Simulation summary

Compound, Symmetry, Case, Method, Remark, Result, experiment
La4NiGa3, Pmm2, "neutral La vacancy (17-fold site), 32-atom cell", PBEsol, -, average DOS within approximately ±0.4 eV of the Fermi level 1.009 states/eV per atom, -
Mn2Fe3Co2Ni3, "Pm, #6", "neutral vacancy on the Mn sublattice (next to 2 Co, 1 Fe, 3 Mn and 6 Ni), 30 atoms per supercell, pure elements as reference", PET-OMat-S (machine-learned potential), -, formation enthalpy 1.56 eV, -
Nb2Co7, -, "(001) surface slab, t ≈ 12 Å, outermost Co atoms replaced with Ni", PBEsol, -, average DOS within approximately ±0.2 eV of the Fermi level 1.204 states/eV per atom; spin polarisation near the Fermi level -32.03 %; largest on-site spin moment 0.988 μ_B, -
MnB, I41/amd, -, PBEsol, -, average volume per atom 8.0 Å³ per atom, MnB (Pnma): volume 8.58 Å³/atom (diffraction)
Rh8Pd, I4/mmm, -, HISS, -, average DOS within approximately ±0.4 eV of the Fermi level 0.890 states/eV per atom, -
ordered MoS1.5Te0.5, "P2/m, #10", "2D sheet, 1-layer", SCAN+rVV10, doubtful, CBM depth below vacuum 4.62 eV, -
ordered WS1.5Se0.5, "P21/m, #11", "2D sheet, 2-layer stack", HSE06@PBE, -, valence band maximum below the vacuum level 5.10 eV, -
VMoPt14, "P4/mmm, #123", "neutral interstitial H atom, 32-atom simulation cell", r2SCAN, -, average DOS within approximately ±0.4 eV of the Fermi level 0.906 states/eV per atom; spin polarisation near the Fermi level 13.90 %; total magnetization of the cell 2.026 μ_B; largest on-site spin moment 1.396 μ_B, -
Mg5Ga4Al4, "I4/m, #87", "(100) surface, 7.7 Å thick film", BEEF-vdW, doubtful, average DOS within approximately ±0.2 eV of the Fermi level 0.371 states/eV per atom, -
HfV3Co4Si4, "Pm, #6", -, SevenNet-0 (machine-learned potential), -, B0 199 GPa, -
Ta4Nb5, "P-3m1, #164", "(10-10) surface, 4.0 Å thick film", HISS, -, work function Φ 3.90 eV, -
Pd5AuIn4, "P4/mmm, #123", "neutral vacancy on the Au sublattice, 40-atom simulation cell", r2SCAN, -, average DOS within approximately ±0.4 eV of the Fermi level 0.315 states/eV per atom, -
Mg2Zn8Se2Te3S5, Pm, -, RS-DDH, -, theoretical bandgap energy 2.24 eV, -
MnHfAs2O8, "I-4m2, #119", "substitutional F impurity at the O site (2-fold site), 1 of 24 replaced", HSE06, not the ground state, unit-cell parameter a 6.795 Å; lattice parameter c 6.180 Å; mean nearest-neighbor distance dNN of the dopant site 2.053 Å; relative change in volume per atom 1.537 %, -
InGa4ScN6, "Pmm2, #25", -, PBEsol, -, electron effective mass 0.20 m_e, -
Hf3VS2Se6, Cm, "neutral Hf vacancy (next to 1 S and 5 Se), 36-atom cell", HSE06+D3(BJ), -, total magnetization of the cell 5.547 μ_B; largest on-site spin moment 1.189 μ_B, -
Mn3N2, R-3c, -, PBEsol, -, formation energy -0.41 eV/atom, "Mn3N2 (η, I4/mmm): formation enthalpy -191.6 kJ/mol (298 K)"
Fe4PtPd2Ni3, P4mm, "(110) surface, 7.4 Å film", HSE06, doubtful: it includes the strain energy of another functional's geometry, E_surf 1.75 J/m2, -
LaPrAg2O5, Cm, -, HSE06, -, largest on-site spin moment 1.848 μ_B, -
HfAgZn, "P-6m2, #187", -, PBEsol, -, formation energy -0.14 eV/atom, -
Ti2FeAl3, "P63/mmc, #194", "(10-10) surface, 4.4 Å thick film", HSE06, doubtful, work function Φ 3.92 eV, -
PtNiSn2, "P4mm, #99", -, vdW-DF2, -, average volume per atom 21.8 Å³ per atom, -
ZrSnSSe3, "Pm, #6", "2D sheet, 2-layer stack", HSE06+D3, "doubtful: differences from other cells or methods may come from unequal k-meshes, smearings or other settings", energy of cleavage 0.22 J/m2, -
CsRbHOCl, "Cm, #8", "neutral vacancy on the H sublattice, 30-atom simulation cell", r²SCAN+D4, -, total magnetization of the cell 1 μ_B; largest on-site spin moment 0.938 μ_B, -
In4SbSe3, "I4/mmm, #139", "neutral Sb-on-Se antisite defect (site 2 of 2), 32-atom simulation cell", HSE06, -, average DOS within approximately ±0.4 eV of the Fermi level 0.277 states/eV per atom, -
Sc2NiGa, "P4/mmm, #123", "neutral vacancy on the Ni sublattice, 32-atom simulation cell", HISS, -, average DOS within approximately ±0.4 eV of the Fermi level 0.386 states/eV per atom, -
Ca2RuNiGe2, "P-4m2, #115", "neutral Ge-on-Ca antisite defect, 24-atom simulation cell", HISS, -, average DOS within approximately ±0.4 eV of the Fermi level 0.338 states/eV per atom, -
TiMoVO6, P42nm, "(100) surface, 9.4 Å film", HSE06, doubtful: this k-mesh is coarse for a metal, CBM depth below vacuum 5.34 eV, -
SrMg2InGe, "I4mm, #107", "(100) surface, 6.8 Å thick film", HSEsol, -, theoretical bandgap energy 0.00 eV, -
Y3AlS, "R-3m, #166", -, PBEsol, -, average DOS within approximately ±0.4 eV of the Fermi level 0.560 states/eV per atom, -
La2Pd4AuAl3, P-4m2, -, r²SCAN+SOC, -, average DOS within approximately ±0.4 eV of the Fermi level 0.588 states/eV per atom, -
Zr2AlN, "R-3m, #166", "(11-20) surface, 4.8 Å thick film", r2SCAN, -, average DOS within approximately ±0.2 eV of the Fermi level 0.453 states/eV per atom, -